Simulation summary

SnGeN₂ in Ima2, No. 46 | mBJ | calculated Eg 0.98 eV
CuCd2GaSe4 in I-42m, Pb substituting for Ga, 1 in 4 | PW91 (remark: doubtful: it includes the strain energy of another functional's geometry) | substitution energy E_sub 1.08 eV
zinc metastannate in C2/m, No. 12 | PBEsol | unit-cell parameter a 11.13 Å | b-axis lattice constant 3.219 Å | lattice parameter c 8.184 Å | mass density 5.709 g/cm³ | mean nearest-neighbour distance 1.982 Å | conventional unit-cell parameter β 112.9 degrees
Sb2SeTe2, neutral Te vacancy in a sheet, 35-atom cell | PBEsol | calculated largest eigenvalue gap in the neighborhood of the Fermi level 0.386 eV | calculated gap between the highest occupied and lowest unoccupied levels 0.386 eV
NbVO₅ in Cm, No. 8, neutral antisite niobium on the vanadium sublattice (Nb_V), 28-atom cell, chemical potentials of the pure elements | r2SCAN | defect formation energy -1.36 eV
InGaSe₂ in R3m, No. 160, 2D form, layer count 1 | HSE06 (remark: doubtful) | electron affinity (EA) 4.05 eV
zinc-blende GaP in F-43m, (110) surface, 5.8 Å film | LDA | electron affinity (EA) 5.20 eV; vs observed: electron affinity = 3.74 eV ((110) face, photoemission ionisation energy less the band gap)
ZrGeO4 in I-4m2, (100) surface, 7.7 Å film | PBEsol (remark: doubtful: it includes the strain energy of another functional's geometry) | E_surf 0.91 J m-2